We ran r2SCAN on Mg3CuYS5 (Pnnm, #58) and found that its bulk modulus K is 77 GPa.

When InAlAs2 (R3m) is calculated with HSE06, the theoretical band gap Eg is 1.4 eV.

When MgZnS2 (Pna21) (start: r²SCAN) is calculated with G₀W₀@r²SCAN, the smallest direct energy gap from single-shot GW with r²SCAN orbitals and eigenvalues is 4.65 eV and the energy of the minimum direct gap above Eg in r²SCAN-based G₀W₀ is 0.00 eV.

When the (0 1 0) surface of ThAgTlS3 (Cmcm, #63) is calculated with HSE06, as a correction to r²SCAN, the ionization energy I from DFT-HSE06 is 5.47 eV and the EA (HSE06) is 2.73 eV.

We ran r²SCAN+rVV10 on Lu4In2Se7 (P21/m) and found that its E_form is -1.6 eV/atom.

We ran r²SCAN+rVV10 on BiSr2Ba2LiTe3 (P6_3/mmc, #194) and found that its E_form is -1.7 eV/atom.

When MgBe3TeSe3 (Pmn21) is calculated with r2SCAN, the shear modulus G is 34 GPa and the Young modulus is 88 GPa.

We ran HSE06 on Ga2Te3 (I-42d) and found that its theoretical minimum vertical gap between the valence and conduction bands is 1.27 eV.

We ran r2SCAN on Ba3Li4Si2N6 (C2/m, #12) and found that its optical dielectric constant calculated with r2SCAN is 5.41.

When the (11-23) surface of LaB2C (R-3m, #166) is calculated with PBEsol, the specific surface energy is 1.4 J/m2.

We ran r2SCAN on GdLa (P6_3/mmc, #194) and found that its maximum local magnetic moment is 7.72 μ_B, its magnetic polarization J is 0.00 T, its abs((N_↑ − N_↓)/(N_↑ + N_↓)) at EF is 0.00 % and its energy change from FM to the most stable non-FM ordering is -122 meV per magnetic atom.

When Ni2CeO4 (P4/nmm, #129) is calculated with r²SCAN+U, the crystallographic density Dx is 6.80 g/cm^3 and the E_hull (compound itself excluded from the hull) is 141 meV atom⁻¹.

When Ni2Ir3Zn3 (P4/mmm) is calculated with r2SCAN, the volume per atom is 13 A^3/atom.

We ran HSEsol on InMg8Te6Se3 (P1, #1) and found that its theoretical minimum vertical gap between the valence and conduction bands is 1.38 eV, its theoretical band gap with SOC is 1.11 eV and its E_hull (compound itself excluded from the hull) is 69 meV atom⁻¹.

We ran r²SCAN+rVV10 on Sr14K2Ge3Te9 (P1, #1) and found that its E_form is -1.5 eV/atom.

We ran HSE06 on Pb2Si23O49 (P1, #1) and found that its theoretical band gap Eg is 5.4 eV.

When Lu5Co4Ge10 (P4/mbm) is calculated with r2SCAN, the shear modulus G is 63 GPa and the Young modulus is 161 GPa.

We ran r²SCAN+rVV10 on Al13MgNaTe20 (P1, #1) and found that its E_form is -0.6 eV/atom.

We ran r2SCAN on CaO2 (I4/mcm, #140) and found that its shear modulus G is 64 GPa and its Young modulus is 163 GPa.

We ran r²SCAN+rVV10 on WTeF4 (I4mm, #107) and found that its crystallographic density Dx is 5.07 g/cm^3, its E_hull (compound itself excluded from the hull) is 159 meV atom⁻¹ and its E_coh per atom is 4.50 eV/atom.

When Mg2P2Se6 (R-3, #148) is calculated with HSE06, the theoretical minimum vertical gap between the valence and conduction bands is 3.01 eV and the theoretical band gap with SOC is 2.99 eV.

We ran r²SCAN+rVV10 on AgBeAlTe3 (P21) and found that its largest principal effective mass of holes is 1.39 mₑ, its splitting between the top two valence bands at the VBM is 0.06 eV, its smallest separation ΔE_min to the next band for near-edge hole states is 0.01 eV and its absolute VBM offset between spin channels is 0.00 eV.

When PbPt24Ni6Ho (Pm-3m, #221) is calculated with r2SCAN (remark: 4f moments left out), the magnetic moment is 0.1 μ_B/atom.

We ran r2SCAN on VTa2LaO9 (P2_1, #4) and found that its volume per atom is 13 A^3/atom.

We ran LDA on BeZn23S23 (P1, #1) and found that its volume per atom is 19 A^3/atom.

We ran HSE06 on MgCu2SiO4 (Pmn2_1, #31) and found that its theoretical band gap Eg is 2.3 eV.

When TiTa2S6 (P63/mcm) is calculated with r2SCAN, the E_form is -1.2 eV/atom.

When ZnNi12O14H8F6 (C2/m, #12) is calculated with r²SCAN+U, the crystallographic density Dx is 5.06 g/cm^3 and the E_hull (compound itself excluded from the hull) is 30 meV atom⁻¹.

We ran r²SCAN+rVV10 on the (1 1 1) surface of BeLiSb (F-43m, #216) and found that its specific surface energy is 0.8 J/m2.

When ZrTe2O6 (P2_1/c, #14) is calculated with DD-r²SCANH with spin-orbit coupling, the theoretical band gap Eg is 6.1 eV.

In experiments on VHgAgO4 (C2), the volume is 14.04 Å³/atom (293 K, diffraction). When VHgAgO4 (P2_1/c, #14) is calculated with r2SCAN, the volume per atom is 15 A^3/atom.

When HgNa2GeO4 (C2/c, #15) is calculated with HSE06, the theoretical minimum vertical gap between the valence and conduction bands is 2.70 eV.